Computed values

Q: What does r2SCAN give for Ruddlesden–Popper Sr4Cr3O10?
A: The V/N is 11.8 A^3/atom.

Q: What does HSE06 give for Y2Zr2O2N2I3F [P-3m1, #164]?
A: The calculated VBM–CBM gap is 1.63 eV.

Q: What does r2SCAN give for K2TiAs2(110) surface [Ibam, #72]?
A: The surface energy σ is 0.27 J/m2.

Q: What does r2SCAN+DMFT at 600 K, paramagnetic give for Ba2LaTi3H3O6 [P6_3/mmc, #194] (double counting: following, kelvin: 600)?
A: The calculated paramagnetic-phase band gap from dynamical mean-field theory is 0.0 eV, the mass renormalisation factor within DMFT is 1.40 and the largest long-lived local moment along one axis in paramagnetic DMFT is 0.38 Bohr magnetons.

Q: What does r2SCAN give for CaFe15As32 [C2/m] (remark: the magnetic order is undecided)?
A: The magnetization M is 0.16 Bohr magnetons per atom.

Q: What does r2SCAN give for GeN [C2/m, #12]?
A: The heat of formation is 0.05 eV atom⁻¹.

Task: estimate the r2SCAN linear response, Monte Carlo result for CrOsO4 [P2/c, #13] (transition: Néel).
Answer: antiferromagnetic ordering temperature T_N from linear-response exchange parameters 396 K

Q: What does r2SCAN+rVV10 give for Si2Sb2Te [P2/c, #13]?
A: The heat of formation is -0.01 eV atom⁻¹.

Experimentally, NaLa2RuO6 (P21/c) has an ordered moment of 1.87 μB (monoclinic double perovskite, for Ru, 4 K, neutron powder diffraction).
Q: What does r2SCAN give for double perovskite NaLa2RuO6?
A: The largest site-resolved magnetic moment is 1.58 Bohr magnetons, the magnetization is 0.00 T and the energy change from FM to the most stable non-FM ordering is -9 meV per magnetic atom.

Task: estimate the r2SCAN+rVV10 result for YSbSe4 [P2_1/m, #11].
Answer: V/N 26.3 A^3/atom

Q: What does PBEsol+DMFT at 600 K with a fixed double counting, paramagnetic give for La2FeNiSi2 [Pccm, #49] (double counting: fixed, kelvin: 600)?
A: The calculated paramagnetic-phase band gap from dynamical mean-field theory is 0.0 eV, the mass renormalisation factor within DMFT is 1.60, the Sommerfeld coefficient γ per formula unit from DMFT is 16.5 mJ/(mol K²), the largest long-lived local moment along one axis in paramagnetic DMFT is 0.80 Bohr magnetons and the maximum DMFT instantaneous local moment √⟨m_z²⟩ is 1.90 Bohr magnetons.

Q: What does r2SCAN give for TiF2 [P42/mnm]?
A: The heat of formation is -3.14 eV atom⁻¹.

Q: What does r2SCAN+rVV10 give for HgNiSe2 [I2_12_12_1, #24]?
A: The heat of formation is -0.20 eV atom⁻¹.

Task: estimate the r2SCAN result for Fe4CoPt3 [P4/mmm, #123].
Answer: magnetization M 1.93 Bohr magnetons per atom

Q: What does r2SCAN give for TiAs [P63/mmc]?
A: The heat of formation is -1.06 eV atom⁻¹.

Task: estimate the r2SCAN+rVV10 result for Ag3Ga2P3 [P6_3, #173].
Answer: heat of formation -0.03 eV atom⁻¹